First-principles data

Sc5Zr3N8 (R-3m) | r²SCAN+rVV10 | B<sub>0</sub> 235 GPa
Sc<sub>3</sub>Sb<sub>2</sub>Te (Immm), Ga interstitial | r²SCAN+rVV10 | Ga binding energy (one added atom) -2.75 eV | relaxation volume of one Ga interstitial 22.3 Å³ | change in total magnetic moment of the cell on adding one Ga atom 0.00 μB
Gd<sub>2</sub>Mo<sub>3</sub>O<sub>12</sub> (P-42<sub>1</sub>m) | r²SCAN+U | mean atomic volume 17.4 Å³/atom [expt.: Gd2Mo3O12 (C2/c): volume 13.74 Å³/atom (300 K, diffraction)]
CuTa<sub>2</sub>Te<sub>4</sub> (C2/m) | r2SCAN | B<sub>0</sub> 68 GPa
KGe<sub>2</sub>V<sub>3</sub>O<sub>9</sub> (P6<sub>3</sub>/mmc), element: V | PBEsol+U+V | mean U_LR 6.01 eV | average metal–ligand intersite Hubbard V from linear response 1.10 eV | PBEsol+U+V d-orbital weight at the VBM 46 %
ZnIn<sub>2</sub>GeN<sub>4</sub> (I-42m) | DD-RSH-CAM | calculated DD-RSH-CAM band gap 1.69 eV
GeV<sub>2</sub>O<sub>6</sub> (P-1) | HSE06 | calculated min. direct gap 2.44 eV | ρ<sub>calc</sub> 4.83 g/cm3 | energy relative to competing phases 52 meV per atom
YFeSi (P4/nmm) | r2SCAN | modulus of rigidity 59 GPa | Young's modulus 146 GPa
La<sub>16</sub>Pd<sub>15</sub>ZnSb<sub>32</sub> (001) (I-42m) | r²SCAN+rVV10 | specific surface energy 0.89 J/m^2
LaO(O<sub>2</sub>) (Cmcm), (010) surface plane | r2SCAN | E<sub>vac</sub> − E<sub>VBM</sub> 5.39 eV
Mn<sub>2</sub>CoB<sub>2</sub> (Cmmm) | r2SCAN | mean atomic volume 9.2 Å³/atom
SrMgAu<sub>5</sub> (I-4m2) | r2SCAN | ρ<sub>calc</sub> 12.89 g/cm3 | energy relative to competing phases -3 meV per atom | cohesive energy 3.52 eV atom⁻¹ | DOS(E<sub>F</sub>) 0.33 per eV per atom
Al<sub>8</sub>Sb<sub>7</sub>N (F-43m) | r²SCAN+rVV10 | ρ<sub>calc</sub> 4.32 g/cm3 | energy relative to competing phases 245 meV per atom | cohesive energy 3.57 eV atom⁻¹ | DOS(E<sub>F</sub>) 0.18 per eV per atom
CsAcHgTe3 (Cmcm) | r²SCAN+rVV10 | ρ<sub>calc</sub> 6.40 g/cm3 | energy relative to competing phases -19 meV per atom | cohesive energy 3.39 eV atom⁻¹
ZrPdSb (210) (Pnma) | the study of a molecule's splitting in DFT (RPBE, on a path from the gas that only a learned potential relaxed) (remark: on (210)) | RPBE energy barrier for dissociative chemisorption of O<sub>2</sub>(g) 0.00 eV
Heusler Ni2MnSn (Fm-3m) | r2SCAN | ρ<sub>calc</sub> 8.86 g/cm3 | energy relative to competing phases 10 meV per atom | cohesive energy 4.19 eV atom⁻¹ | DOS(E<sub>F</sub>) 0.50 per eV per atom
Ta<sub>2</sub>NbW<sub>8</sub> (C2/m) | r2SCAN | mean atomic volume 16.4 Å³/atom
pyrochlore iridate Y<sub>2</sub>Ir<sub>2</sub>O<sub>7</sub>, neutral O vacancy | PBEsol | total magnetic moment difference (cell with one vacancy minus perfect cell) 0.00 μB
Sc<sub>2</sub>OsZn (111) (Fm-3m) | r²SCAN+rVV10 | work function Φ 3.42 eV
AlTa2O6 (Cmmm) | HSE06 | calculated bandgap 1.05 eV
AgMg<sub>2</sub>AlS<sub>4</sub> (110) (Pmn2<sub>1</sub>) | r2SCAN | specific surface energy 0.49 J/m^2
wurtzite-stannite Ag<sub>2</sub>HgSnS<sub>4</sub>, neutral Ag vacancy, Ag-rich | r²SCAN+rVV10 | formation energy E<sub>f</sub> 0.80 eV
MnCuGa (Imma) | r2SCAN | ρ<sub>calc</sub> 7.53 g/cm3 | energy relative to competing phases 28 meV per atom | cohesive energy 3.48 eV atom⁻¹ | DOS(E<sub>F</sub>) 0.28 per eV per atom
normal spinel MgGa<sub>2</sub>O<sub>4</sub>, neutral Ga vacancy | r2SCAN | total magnetic moment difference (cell with one vacancy minus perfect cell) 1 μB
Sm<sub>2</sub>ZnSb<sub>4</sub> (P-4m2) | r²SCAN+rVV10 | E<sub>form</sub> -0.86 eV atom⁻¹
La<sub>5</sub>As<sub>4</sub>Te (001) (Immm) | r²SCAN+rVV10 | work function Φ 3.02 eV
CuMg<sub>2</sub>GaS<sub>4</sub> (100) (Pmn2<sub>1</sub>) | r²SCAN+rVV10 | specific surface energy 0.69 J/m^2
NdFeO3 (Pnma) | r²SCAN+U+rVV10 | E<sub>form</sub> -2.82 eV atom⁻¹ [expt.: formation enthalpy -1360 kJ/mol, or -2.819 eV/atom (compiled experimental thermochemistry)]
MgZrN<sub>2</sub> (I4<sub>1</sub>/amd) | LDA | donor level depth E<sub>C</sub> − E<sub>D</sub> (hydrogenic model) 2.1 meV | a<sub>B</sub>* of a hydrogen-like donor 69.4 Å | static relative permittivity ε<sub>r</sub> screening a point charge 47.6
FeSnF<sub>6</sub> (P-1), neutral Fe vacancy, Fe-rich | r²SCAN+U | formation energy E<sub>f</sub> 3.69 eV
Na<sub>4</sub>SeO<sub>5</sub> (P-1) | r2SCAN | modulus of rigidity 37 GPa | Young's modulus 89 GPa
Ba<sub>2</sub>Y<sub>2</sub>O<sub>5</sub> (C2/m), Cr-for-Y substitution | r²SCAN, against HSE06's band edges | donor CTL below the CB minimum 1.84 eV | acceptor CTL w.r.t. VBM 3.26 eV | depth of the defect's deepest level from the nearer band edge 1.84 eV